| Formula | Symmetry | Case | Theory | Calculated band gap E$_g$ [eV] | observed |
|---|---|---|---|---|---|
| cubic ZrO2 | Fm-3m | - | DFT-PBEsol | 3.27 | band gap 5.8 eV (cubic fluorite, indirect) |
| PtSb2 | P-3m1 | (10-10) surface, 13.8 Å film | optB88-vdW | 0.00 | bulk PtSb2 (Pa-3): band gap 0.1 eV |
| V | Im-3m | (110) surface, 8.4 Å film | DFT-PBEsol | 0.00 | bulk V (Im-3m): band gap 0 eV (a metal, no gap) |
| monoclinic ordered Mg$_{0.5}$Hg$_{0.5}$I$_2$ | P2$_1$/m | 2D sheet, 2 layers | HSE06@PBE | 2.71 | - |
| cubic ordered Mg$_{0.25}$Cd$_{0.75}$S | Pm$\bar{3}$m | - | HSE03 | 1.00 | - |
| γ-Ge3N4 | Fd-3m | - | HSE06@PBE | 3.33 | - |
| trigonal ordered Ga$_{0.5}$Al$_{0.5}$N(11$\bar{2}$0) | P3m1 | 4.7 Å film | PBE0@PBE | 3.57 | - |
| orthorhombic CoFe(001) | Imma | 4.0 Å film | DFT (r2SCAN) | 0.00 | bulk CoFe (phase not stated): band gap 0 eV (metallic, no gap) |